Simulation summary

AlMoF6 (aluminum molybdenum fluoride) [Fm-3m] | DFT-PBE | cell volume per atom 14.7 Å³ per atom
Ca-Ir-Zn compound CaIrZn4 [Cmcm], without spin polarization | DFT (r2SCAN) | cell volume per atom 18.0 Å³ per atom
Hf2CCl2 [P-3m1] | HSE06+D3 | cell volume per atom 17.1 Å³ per atom
Li6Mo2I9Br3 [P-62m] | r²SCAN+D4 | cell volume per atom 30.0 Å³ per atom
SrCr2As2 (strontium chromium arsenide) [I4/mmm] | DFT-PBE | cell volume per atom 20.3 Å³ per atom
LaNiSi (lanthanum nickel silicide) [P4/nmm] | r²SCAN+rVV10 | cell volume per atom 19.8 Å³ per atom
NaCuSnSe2 (sodium copper tin selenide) [P4/nmm] | HSEsol | cell volume per atom 21.9 Å³ per atom
MnB2 (manganese boride) [P6/mmm], without spin polarization | DFT (r2SCAN) | cell volume per atom 7.3 Å³ per atom; vs lab value: MnB2 (P6/mmm): volume 7.93 Å³/atom (diffraction)
Rb2PdCl4 (rubidium palladium chloride) [P4/mmm] | DFT-PBE | cell volume per atom 34.6 Å³ per atom
Sr4CoO5 (strontium cobalt oxide) [Cmcm] | DFT (r2SCAN) | cell volume per atom 15.9 Å³ per atom
Eu3Ta2O3N4 [I4/mmm] | DFT-PBE | cell volume per atom 14.0 Å³ per atom
K2Hg2NiSe4 (potassium mercury nickel selenide) [C2/m] | r²SCAN+rVV10 | cell volume per atom 29.7 Å³ per atom
Rb2AgGaI6 (rubidium silver gallium iodide) [P2_1/c] | r²SCAN+rVV10 | cell volume per atom 37.1 Å³ per atom
Bi2CoFeO6 (bismuth cobalt iron oxide) [P4mm] | r²SCANh | cell volume per atom 13.1 Å³ per atom
WSeBr3 [C2/m] | r²SCAN+rVV10 | cell volume per atom 26.8 Å³ per atom
alpha-MoB2 [P6/mmm] | DFT (r2SCAN) | cell volume per atom 8.7 Å³ per atom; vs lab value: volume 8.27 Å³/atom (diffraction)